PET-OMAD-S (machine-learned potential) gives orthorhombic PdK2S2 in Pbam, No. 55 an atomic volume of 23.9 Å3/atom. MACE-MPA-0 (machine-learned potential) gives L12 Al3Ti in Pm-3m, No. 221 (-1.5% biaxial strain in the (001) plane) an atomic volume of 15.3 Å3/atom. r²SCAN gives tetragonal AlIr6Zr in P4/mmm, No. 123 (-2% uniaxial strain along [001]) an atomic volume of 14.7 Å3/atom. MACE-MPA-0 (machine-learned potential) predicts that rhombohedral AuRuF6 in R-3, No. 148 has an atomic volume of 15.6 Å3/atom. Measurements on TiH2 (Fm-3m) find a volume of 7.42 Å³/atom (diffraction). r²SCAN predicts that fluorite-type TiH2 has an atomic volume of 7.1 Å3/atom. When ZrTe (P-6m2) is measured, the volume is 23.68 Å³/atom (diffraction). r²SCAN predicts that tetragonal ZrTe in I41md, No. 109 (remark: doubtful) has an atomic volume of 24.3 Å3/atom. r²SCAN gives rhombohedral CrTa2HfC3 in R3m, No. 160 an atomic volume of 12.0 Å3/atom. r²SCAN gives tetragonal Al8Ru5CoPt2 in I4/mmm, No. 139 (+2% biaxial strain in the (100) plane) an atomic volume of 13.6 Å3/atom. Experimentally, C18H8N4O2 (P21/c) at ambient pressure has a volume of 10.16 Å³/atom (296 K, diffraction). r2SCAN+D3(BJ) gives C18H8N4O2 in P21/c (at 4 GPa) an atomic volume of 8.3 Å3/atom. HSE06 predicts that SrYLuF8 in C2/m has an atomic volume of 13.2 Å3/atom. LDA predicts that Ca2MnI6 in P-31m has an atomic volume of 35.1 Å3/atom. GGA-PBEsol gives rhombohedral Cr2MnSiSe6 in R3, No. 146 (-1% biaxial strain in the (0001) plane) an atomic volume of 19.1 Å3/atom. GGA-PBEsol predicts that triclinic Sn4K2SeS7 in P1, No. 1 (+2% biaxial strain in the (010) plane) has an atomic volume of 29.9 Å3/atom. GGA-PBEsol predicts that CuInSn2O6 in R3 (-1.5% uniaxial strain along [0001]) has an atomic volume of 12.2 Å3/atom. HSE06 predicts that rhombohedral TiAl2MnO6 in R3, No. 146 (+0.5% biaxial strain in the (0001) plane) (remark: not the ground state) has an atomic volume of 9.5 Å3/atom. GGA-PBEsol predicts that hexagonal MnZr5Sb3 in P63/mcm, No. 193 (no spin) has an atomic volume of 20.2 Å3/atom. EAM (force field) gives Co3AgCu4 in P2/m an atomic volume of 12.4 Å3/atom. GGA-PBEsol predicts that monoclinic Al2Ga5InAs8 in C2, No. 5 has an atomic volume of 23.3 Å3/atom. PET-OMat-S (machine-learned potential) gives Mn3Fe6Ni4Pd2 in P-1 an atomic volume of 11.6 Å3/atom. r²SCAN predicts that rhombohedral LaYSbBi in R3m, No. 160 (+2% uniaxial strain along [11-20]) has an atomic volume of 33.6 Å3/atom. HSE06 gives rhombohedral AgI3 in R-3m, No. 166 an atomic volume of 40.7 Å3/atom. r2SCAN+D4 predicts that trigonal LuBaP2O8 in P-3m1, No. 164 (-1% biaxial strain in the (0001) plane) has an atomic volume of 15.3 Å3/atom. r²SCAN gives orthorhombic Mn4ScLuC4 in F222, No. 22 (+1.2% biaxial strain in the (001) plane) an atomic volume of 10.9 Å3/atom. In experiments on C6H12N2O8 (P-1) at ambient pressure, the volume is 8.99 Å³/atom (120 K, diffraction). rVV10 predicts that C6H12N2O8 in P-1 (at 2 GPa) has an atomic volume of 7.9 Å3/atom.